Task: estimate the r2SCAN result for the (001) surface of CaCu4P2 (space group P42/mnm) (3.7 Å film).
Answer: surface energy 1.06 J m⁻²

Task: estimate the LDA result for HfNb5Mn4Ru2 (space group I4mm) (far pair).
Answer: mean density of states in a window of roughly ±0.4 eV centred on EF 0.732 states/eV per atom

Task: estimate the HLE16 result for a neutral As vacancy (site 2 of 2) in GaAl5As2Sb4 (space group P3m1) (48-atom cell).
Answer: maximum site-projected spin moment 0.136 μB

Q: What does optB88-vdW give for a neutral S vacancy (site 1 of 2) in BaCu2S2 (space group Pnma) (40-atom cell)?
A: The theoretical width of the largest electronic gap close to EF is 1.252 eV and the theoretical energy gap between occupied and unoccupied states is 1.252 eV.
As measured, undoped BaCu2S2 (α, Pnma) has a band gap of 2.3 eV.

Q: What does LDA give for W substituting for Y in A-type Y2O3 (space group P-3m1) (1 in 18) (remark: doubtful: it includes the strain energy of another functional's geometry)?
A: The ΔE_sub is 7.72 eV.

Q: What does r2SCAN give for Ni substituting for Mn in PtMn (space group P4/mmm) (1 in 16)?
A: The lattice parameter along the a axis is 2.833 Å, the unit-cell parameter c is 3.651 Å, the mean distance between the dopant and its 12 nearest neighbours is 2.728 Å and the change in cell volume per atom is -0.842 %.

Task: estimate the r2SCAN result for Al at the Sn position (AlSn) in ZnSnAsSb (space group I2₁2₁2₁, orthorhombic) (sublattice concentration 1/8).
Answer: ΔE_sub -0.37 eV

Q: What does r2SCAN+D3(BJ)-ATM give for Na2CdTiO4 (space group I-4)?
A: The theoretical width of the largest electronic gap close to EF is 3.296 eV and the theoretical energy gap between occupied and unoccupied states is 3.296 eV.

Task: estimate the PBEsol result for Nb at the Ti position (NbTi) in Hf₂ZrTiO₈ (space group P4̄2m, tetragonal) (sublattice concentration 1/4).
Answer: net spin magnetization integrated over the cell 1 μB and maximum site-projected spin moment 0.389 μB

Q: What does HSE06 give for a neutral missing Sc atom (VSc) in Sr₂Sc₂Bi₂S (space group I4/mmm, tetragonal) (35-atom supercell, referenced to the pure elements) (remark: doubtful: it includes the strain energy of another functional's geometry)?
A: The formation energy is -0.41 eV.

Task: estimate the WC result for Pb at the In position (PbIn) in InGa₃P₃Sb (space group Pm, monoclinic) (sublattice concentration 1/4) (remark: doubtful: it includes the strain energy of another functional's geometry).
Answer: ΔE_sub 1.24 eV

Task: estimate the r2SCAN result for Ga at the Fe position (GaFe) in tetrataenite (NiFe) (sublattice concentration 1/16) (remark: doubtful: it includes the strain energy of another functional's geometry).
Answer: ΔE_sub -0.47 eV

Q: What does HSE06 give for MnAgZn (space group P4/nmm)?
A: The mean density of states in a window of roughly ±0.2 eV centred on EF is 0.337 states/eV per atom.

Task: estimate the r2SCAN+SOC result for Hf at the Ta position (HfTa) in Ta₄Mo₅ (space group I4/mmm, tetragonal) (sublattice concentration 1/12).
Answer: mean density of states in a window of roughly ±0.4 eV centred on EF 0.686 states/eV per atom

Q: What does HSE06 give for the (010) surface of Ca3Zn2Si4 (space group C2/m) (8.2 Å film) (remark: doubtful: it includes the strain energy of another functional's geometry)?
A: The surface energy is 1.05 J m⁻².

Task: estimate the r2SCAN+SOC result for Ba at the Ca position (BaCa) in Ca₂PtNi₃ (space group R3̄m, rhombohedral) (sublattice concentration 1/8) (remark: doubtful: it includes the strain energy of another functional's geometry).
Answer: ΔE_sub 1.19 eV

Q: What does PBEsol give for neutral Se on the Co site (SeCo) in MnCo₃Se₄ (space group P4̄3m, cubic) (32-atom supercell, referenced to the pure elements)?
A: The formation energy is 1.51 eV.

Q: What does HISS give for a (112̄0)-oriented Ga₃BN₃P surface (space group P3m1, trigonal) (4.8 Å slab)?
A: The theoretical direct band gap is 2.533 eV.

Q: What does HSE06 give for a (110) film of MgY2Ag (about 10 Å thick, with Au for the outermost Ag)?
A: The theoretical Eg is 0.00 eV.

Task: estimate the HSEsol result for PbHfO3 (space group P21/m).
Answer: theoretical direct band gap 3.853 eV
As measured, PbHfO3 (perovskite, Pbam) has a band gap of 3.4 eV (optical measurement).

Task: estimate the SevenNet-l3i5 (machine-learned potential) result for In₃SnBi (space group P2₁/m, monoclinic).
Answer: formation energy 0.00 eV atom⁻¹

Task: estimate the r2SCAN result for a (001)-oriented Zr₂Pd₂Au surface (space group Cmcm, orthorhombic) (9.7 Å slab).
Answer: mean density of states in a window of roughly ±0.2 eV centred on EF 0.688 states/eV per atom

Task: estimate the r2SCAN+D3(BJ) result for In₃GaAs₄ (space group Amm2, orthorhombic) (remark: doubtful: it includes the strain energy of another functional's geometry).
Answer: ΔH_mix relative to InAs (P42/mnm) and GaAs (P42/mnm) 16.95 meV atom⁻¹

Q: What does r2SCAN give for the (001) surface of UMn4P2 (space group P42/mnm) (3.6 Å film) (remark: doubtful)?
A: The work function Φ is 4.39 eV.